Crystal & Symmetry & Case & observed & Method & Remark & Bulk modulus K [GPa] \\
\hline
Na2PbGeS4 & C2/m & - & - & PET-OMat-S (machine-learned potential) & - & 24 \\
tetragonal Ga2LiNaTe4 & P-42c, tetragonal & - & - & PET-MAD-S 1.6 (machine-learned potential) & - & 29 \\
Ac2ZnGe & Fm-3m & - & - & DFT (r2SCAN) & - & 50 \\
rhombohedral ordered ZnS0.8Se0.2 & R3m, rhombohedral & - & - & PET-OMat-S (machine-learned potential) & - & 67 \\
zinc-blende GaAs & F-43m & - & bulk modulus 75.5 GPa (zincblende, 300 K) & PBEsol+D3 & - & 71 \\
tetragonal CuLi2S2 & I-4, tetragonal & - & - & PET-OMAD-S (machine-learned potential) & - & 48 \\
tetragonal ordered ZnS0.5Se0.5 & P-4m2, tetragonal & - & - & DFT (PBE) & - & 64 \\
trigonal Al6PAs2Sb3 & P3m1, trigonal & - & - & PET-OMat-S (machine-learned potential) & - & 57 \\
trigonal AlIn2P3 & P3m1, trigonal & - & - & PET-OMat-S (machine-learned potential) & - & 66 \\
trigonal ordered Hf0.25Zr0.75N & P-3m1, trigonal & ordered P-3m1 structure with 25% unlike-atom pairs & - & PET-OMAD-S (machine-learned potential) & - & 230 \\
monoclinic ordered NbAs0.25P0.75 & C2, monoclinic & - & - & PET-OMat-S (machine-learned potential) & - & 178 \\
rhombohedral ordered Ge1.5Si1.5N4 & R-3m, rhombohedral & - & - & SevenNet-0 (machine-learned potential) & - & 281 \\
fluorite-type Ga2Au & - & - & - & DFT (PBEsol) & - & 88 \\
chalcopyrite MgSiAs2 & I-42d, tetragonal & - & - & r2SCAN+D3(BJ) & - & 69 \\
tetragonal NiRuSi4 & P4/mmm, tetragonal & - & - & MACE-MPA-0 (machine-learned potential) & doubtful: it relaxed to a cell whose proportions differ from the given one's by over 8% & 168 \\
hexagonal ScN & P6_3/mmc, hexagonal & starting from the P63/mmc structure & ScN (Fm-3m): bulk modulus 221 GPa (powder, synchrotron XRD in a diamond anvil cell to 53.9 GPa) & DFT (PBE) & - & 188 \\
zinc-blende HgSe & - & - & bulk modulus 51.7 GPa (zincblende) & DFT (LDA) & - & 58 \\
trigonal MgGeN2 & P3m1, trigonal & using the MgSiN2 cell parameters & - & DFT (PBE) & - & 202 \\
tetragonal MnTiBa2O6 & P4/mmm, tetragonal & - & - & PET-OMat-S (machine-learned potential) & not the ground state & 136 \\
cubic AlNi2Ti & Fm-3m, cubic & - & - & DFT (PBEsol) & - & 181 \\
trigonal Ni2MgO3 & P-3m1, trigonal & - & - & PET-OMat-S (machine-learned potential) & - & 173 \\
orthorhombic ordered HfSi0.5Ge0.5 & Pmmm, orthorhombic & - & - & DFT (PBE) & - & 117 \\
Li3PbGaTe4 & P-43m & - & - & PET-OMAD-S (machine-learned potential) & - & 31 \\
hexagonal CdS & - & - & bulk modulus 59 GPa (hexagonal, 293 K, polycrystal average from single-crystal data) & MACE-MPA-0 (machine-learned potential) & - & 51 \\
cubic AlCr3N & Pm-3m, cubic & - & - & DFT (PBEsol) & - & 257 \\
orthorhombic PdCo5 & Amm2, orthorhombic & - & - & MEAM (force field) & - & 237 \\
B1 ZrN & - & - & bulk modulus 248 GPa & DFT (r2SCAN) & - & 264 \\
rock-salt SnTe & Fm-3m & - & bulk modulus 37.8 GPa (isotropic average of measured elastic constants) & DFT (LDA) & - & 51 \\
cubic Sn & Pm-3m, cubic & - & Sn (I41/amd): bulk modulus 54.2 GPa & SevenNet-l3i5 (machine-learned potential) & - & 39 \\
cubic Sn3Th & Pm-3m, cubic & using the ThRh3 cell parameters & - & SevenNet-0 (machine-learned potential) & - & 212 \\
tetragonal PbBi2Ca & P4/mmm, tetragonal & - & - & PET-OMat-S (machine-learned potential) & - & 38 \\
B2 AuMg & - & - & - & SevenNet-0 (machine-learned potential) & - & 82 \\